Calculated properties

| Compound | Space group | Case | Method | Remark | Result | experiment |
|---|---|---|---|---|---|---|
| LaVMn2 | P21/c, #14 | - | r²SCAN | - | density ρ 6.09 g/cc; energy relative to competing phases 47 meV atom⁻¹; cohesive energy (E_coh) 3.84 eV atom⁻¹; N(EF) 0.60 per eV per atom | - |
| LaO(OH) (lanthanum oxyhydroxide) | P21/m, #11 | - | r²SCAN | - | net magnetization 0.0 μB per atom | - |
| Rb2BaI4 | I-42d | - | r²SCAN | - | G 7 GPa; Young's modulus of elasticity 17 GPa | - |
| ScRuMoO6 | Pmmn, #59 | - | r²SCAN | the magnetic order is undecided | largest atomic magnetic moment 0.76 μB; saturation magnetisation μ_0M_s 0.12 T; magnitude of the spin polarisation P at the Fermi energy 87 %; lowest energy among non-FM spin configurations, referenced to FM 1 meV per magnetic atom | - |
| Ti3Cu | Pm-3n, #223 | - | r²SCAN | - | average volume per atom 15 Å³/atom | Ti3Cu (P4/mmm): volume 15.53 Å³/atom (diffraction) |
| Co2SbTe (20-21) | P-6m2, #187 | - | r²SCAN | - | surface energy per unit area 0.8 J/m² | - |
| AlMo3N5 | Pmm2, #25 | - | r²SCAN | - | density ρ 7.03 g/cc; cohesive energy (E_coh) 5.66 eV atom⁻¹; N(EF) 0.142 per eV per atom | - |
| TiMn2 | P63/mmc | - | PBEsol+DMFT at 600 K with a fixed double counting, paramagnetic | - | DMFT-calculated electronic gap of the paramagnet 0.0 eV; m*/m_band (DMFT) 1.94; coefficient of the T-linear electronic heat capacity per formula unit in DMFT 25.3 mJ/(mol K²); max. local √⟨m_z²⟩ (DMFT) 2.34 μB; largest long-time local moment (z component, paramagnetic DMFT) 1.02 μB | - |
| Sb2Po2S | R-3m, #166 | start: HSE06 | G0W0@HSE06 with spin-orbit coupling | - | energy margin of the topological classification (G0W0) 0.55 eV; E_inv (G0W0, negative for inverted bands) -0.73 eV; lasting inversion energy E_inv at the G_0W_0 level -0.55 eV | - |
| Li4GeS4 (lithium thiogermanate) | Pnma, #62 | - | r²SCAN | - | ΔHf -1.2 eV atom⁻¹ | - |
| InSbSiSe5 | P-1, #2 | - | r2SCAN+rVV10 | - | theoretical electronic band gap 0.3 eV | - |
| Cd4Ta2O9 | P-3c1, #165 | - | r²SCAN | - | compression modulus 152 GPa | - |
| ReFeNi2 | Cmcm, #63 | - | r²SCAN | - | density ρ 12.79 g/cc; energy relative to competing phases 192 meV atom⁻¹; cohesive energy (E_coh) 5.31 eV atom⁻¹; N(EF) 0.76 per eV per atom | - |
| MnCrRuO6 | P42nm | - | r2SCAN+U | - | largest atomic magnetic moment 2.60 μB; saturation magnetisation μ_0M_s 0.39 T; magnitude of the spin polarisation P at the Fermi energy 96 % | - |
| Fe4GaS8 | F-43m | (100) surface | r²SCAN | - | surface energy per unit area 0.2 J/m² | - |
| La4NiTi2N7 | I4mm | - | r²SCAN | the magnetic order is undecided | net magnetization 0.0 μB per atom | - |